DFT results

compound & symmetry & case & method & remark & result & expt. \\
\hline
CaCuAl intermetallic & - & slab cut parallel to the (100) plane, about 14 Å thick (on the ordered crystal's own axes) & DFT-PBEsol & - & density of states within about 0.2 eV of the Fermi level 0.478 states/eV per atom & - \\
zirconium titanium niobium nitride Zr2Ti2NbN5 & R3m, rhombohedral & neutral Zr antisite on the Nb site, 40-atom cell & DFT-r2SCAN & - & mean outward shift of the defect site's first shell of neighbours 0.018 Å & - \\
SrHf3N4 & P63/mmc & O substituting for N (6-fold site), 1 in 24 & DFT-PBEsol & - & density of states within about 0.4 eV of the Fermi level 0.225 states/eV per atom & - \\
La3NiCu3 intermetallic & C2/m, monoclinic & - & vdW-DF & doubtful: it includes the strain energy of another functional's geometry & formation energy -0.3 eV per atom & - \\
perovskite InCrO3 & - & (100) face, 8.0 Å film & DFT-r2SCAN & not the ground state & surface energy 1.7 J/m² & - \\
Ru4Pt & P63/mmc & (10-10) surface, 4.7 Å film & DFT-PBEsol & - & density of states within about 0.2 eV of the Fermi level 1.311 states/eV per atom & - \\
CaInCl3 & Cmcm & Pb substituting for In, 1 in 6 & DD-RSH-CAM & - & calculated gap between filled and empty levels 2.340 eV; net spin moment of the cell 1 μB; largest spin moment on one atom 0.291 μB & - \\
Ba3MnNb2O9 & P-3m1 & - & r2SCAN+rVV10 & - & largest spin moment on one atom 4.322 μB & ordered moment 4.91 μB (for Mn, 1.5 K, neutron powder diffraction) \\
L12 trinickel silicide & - & Au incorporated on the Si sublattice, 25% Au & PBEsol+DMFT & - & largest lasting moment of a d shell in the paramagnet 0.131 μB; largest instantaneous moment of a d shell 1.005 μB & - \\
Ag2GeTe3 & Cc, monoclinic & (010) face, 20.0 Å film & DFT-PBEsol & - & surface energy 0.3 J/m² & - \\
CsAsH & C2/m, monoclinic & neutral vacant As site, 54-atom cell & DFT-r2SCAN & - & mean outward shift of the defect site's first shell of neighbours 1.140 Å; largest shift of a host atom 1.157 Å & - \\
La2Cu2Ga & P4/mbm & Zn substituting for Ga, 1 in 6 & DFT-r2SCAN & - & lattice constant a 7.606 Å; lattice constant c 3.967 Å; mean distance from the doped site to its 12 nearest neighbours 3.303 Å; change in volume per atom 0.111 % & - \\
magnesium arsenide MgAs2 & - & slab cut parallel to the (001) plane, about 8 Å thick, with P for the outermost As & DFT-HSE06 & - & electron affinity 3.4 eV & - \\
vanadium hafnium tantalum carbide VHfTaC3 & P3m1, trigonal & - & WC+SOC & - & density of states within about 0.4 eV of the Fermi level 0.379 states/eV per atom & - \\
InGeGaTe3 & P3m1, trigonal & (11-20) face, 6.3 Å film & DFT-HSE06 & doubtful: this k-mesh is coarse for a metal & electron affinity 4.3 eV & - \\
L21 Co2MnGa & - & Zn incorporated on the Co sublattice, 1 in 16 & PET-OMat-S (machine-learned potential) & - & substitution energy 0.7 eV & - \\
GaAl5P5As & Pm & Si substituting for P (site 1 of 5), 1 in 10 & DFT-HSE06 & - & substitution energy 3.1 eV & - \\
InAl4As3Sb2 & Cm, monoclinic & (010) face, 8.4 Å film & DFT-HSE06 & - & mean distance to the nearest neighbour 2.503 Å; distance between the film's outermost nuclei 7.115 Å; shortest distance between two atoms 2.420 Å & - \\
In5N2P2Sb & I-4m2 & - & DFT-PBEsol & - & shear modulus (Hill average) 25.78 GPa; Young's modulus (Hill average) 69.44 GPa; elastic constant C11 120.6 GPa; elastic constant C12 46.11 GPa; elastic constant C13 60.93 GPa; elastic constant C33 102.2 GPa & - \\
Cu4Zn8Sn intermetallic & C2/m, monoclinic & - & DFT-HSE06 & - & density of states within about 0.4 eV of the Fermi level 0.251 states/eV per atom & - \\
CsCaHF2 & P4/mmm & - & DFT (LDA) & - & shear modulus (Hill average) 30.62 GPa; Young's modulus (Hill average) 76.06 GPa; elastic constant C11 125.6 GPa; elastic constant C12 30.04 GPa; elastic constant C13 18.82 GPa; elastic constant C33 73.50 GPa & - \\
Ta2Ru3IrAl2 intermetallic & P4mm, tetragonal & - & DFT-PBEsol & - & lowest optical phonon at the zone centre (negative if imaginary) 68.58 cm⁻¹ & - \\
titanium iridium silicide TiIrSi & Pnma, orthorhombic & Hf incorporated on the Ti sublattice, 12.5% Hf & DFT (LDA) & - & density of states within about 0.4 eV of the Fermi level 0.638 states/eV per atom & - \\
TaNbGe4 & C2/m & - & DFT-r2SCAN & - & lattice constant a 9.134 Å; lattice constant b 3.379 Å; lattice constant c 6.771 Å & - \\
titanium vanadium nitride Ti4VN4 & I4/m, tetragonal & (001) face, 8.4 Å film & DFT-r2SCAN & - & work function 3.1 eV & - \\
RuPt intermetallic & P-6m2, hexagonal & (11-20) face, 8.2 Å film & DFT-r2SCAN & - & work function 5.0 eV & - \\
Bi2S2Te & R3m, rhombohedral & - & sX-LDA & - & calculated band gap 1.0 eV & - \\
Ti5In3 intermetallic & P6_3/mcm, hexagonal & - & r2SCAN+SOC & - & density of states within about 0.4 eV of the Fermi level 1.073 states/eV per atom & - \\
Hf2SnSSe5 & Cm & Bi substituting for Se (site 3 of 3), 1 in 30 & rVV10 & doubtful & substitution energy 0.8 eV & - \\
HfPdSi & P-62m & (10-10) surface, 13.2 Å film & PET-OMat-S (machine-learned potential) & - & surface energy 1.8 J/m² & - \\
barium metastannate (BaSnO3) & R-3, rhombohedral & neutral vacant Ba site, 40-atom cell & OFR2 & - & net spin moment of the cell 2 μB; largest spin moment on one atom 0.264 μB & - \\
magnesium cadmium zinc telluride MgCd2ZnTe4 & Pm, monoclinic & Ag incorporated on the Zn sublattice, 1 in 4 & MACE-MPA-0+D3(BJ) (machine-learned potential) & - & substitution energy 0.7 eV & - \\